r²SCAN+rVV10 run on NiAs-type titanium arsenide finished: average volume per atom = 17 A^3/atom
r²SCAN0 run on Ba24TiSi7O40 [I-4m2] finished: average volume per atom = 17 A^3/atom
r²SCAN+rVV10 run on RuHg7As16 [No. 1] finished: average volume per atom = 24 A^3/atom
r²SCAN run on Tb3Ni2B2N3 [I4/mmm] finished: average volume per atom = 12 A^3/atom
r²SCAN run on Ni3InGa2 [P6/mmm] finished: average volume per atom = 15 A^3/atom
r²SCAN+U run on Gd7InV8F48 [No. 225] finished: average volume per atom = 18 A^3/atom
r²SCAN run on Ga2S3 (gallium(III) sulfide) [No. 15] finished: average volume per atom = 19 A^3/atom; vs experimental value: Ga2S3 (Cc): volume = 21.34 Å³/atom (294 K, diffraction)
HSE run on spinel MgRh2O4 [Fd-3m] finished: average volume per atom = 11 A^3/atom; vs experimental value: volume = 11.08 Å³/atom (diffraction)
r²SCAN run on LuBi15Zr16O56 [No. 166] finished: average volume per atom = 14 A^3/atom
r²SCAN run on YCr2Al20 [No. 227] finished: average volume per atom = 16 A^3/atom
r²SCAN+rVV10 run on Sr2Zn3Ge [No. 25] finished: average volume per atom = 25 A^3/atom
r²SCAN run on Ti4GaSi7 [No. 119] finished: average volume per atom = 14 A^3/atom
r²SCAN run on AgCrHfS4 [No. 74] finished: average volume per atom = 20 A^3/atom
r²SCAN run on RbSr2BiO5 [No. 62] finished: average volume per atom = 18 A^3/atom
r²SCAN run on CeMgRu [C2/m] finished: average volume per atom = 22 A^3/atom
HSE run on BeAl2O4 (beryllium aluminate) [No. 62] finished: average volume per atom = 8 A^3/atom; vs experimental value: volume = 8.14 Å³/atom (diffraction)
r²SCAN run on CoNi8Sn2S2 [No. 119] finished: average volume per atom = 13 A^3/atom
r²SCAN run on Mn11Si8 [Pnma] finished: average volume per atom = 12 A^3/atom
r²SCAN run on Hf2Zr2C3 [No. 123] finished: average volume per atom = 14 A^3/atom
r²SCAN run on Ta2CF2 [P-3m1] finished: average volume per atom = 13 A^3/atom
rev-vdW-DF2 run on NdTe3 (neodymium tritelluride) [No. 63] finished: average volume per atom = 31 A^3/atom; vs experimental value: NdTe3 (Ama2): volume = 30.64 Å³/atom (diffraction)
r²SCAN run on NaCl-type rhodium monohydride finished: average volume per atom = 8 A^3/atom
rev-vdW-DF2 run on Ge2Te3 [No. 166] finished: average volume per atom = 27 A^3/atom
HSE06+D3 run on Cd2SbBr [No. 122] finished: average volume per atom = 33 A^3/atom
r²SCAN run on Ti2Pd3 [Cmcm] finished: average volume per atom = 15 A^3/atom; vs experimental value: volume = 15.33 Å³/atom (diffraction)
r²SCAN+rVV10 run on Bi24VSb7Te48 [No. 1] finished: average volume per atom = 36 A^3/atom
r²SCAN run on Ni24Ge8C [Pm-3m], no spin finished: average volume per atom = 11 A^3/atom
r²SCAN+U run on Ti2VO5 [No. 9] finished: average volume per atom = 11 A^3/atom
r²SCAN+rVV10 run on MgAsSe3 [No. 12] finished: average volume per atom = 25 A^3/atom
r²SCAN run on Li3Pt3As2 [No. 199] finished: average volume per atom = 23 A^3/atom
r²SCAN run on wurtzite-stannite Cu2ZnGeS4 [Pmn21] finished: average volume per atom = 19 A^3/atom
GGA-PBEsol run on Ta63NbN64 [No. 225] finished: average volume per atom = 10 A^3/atom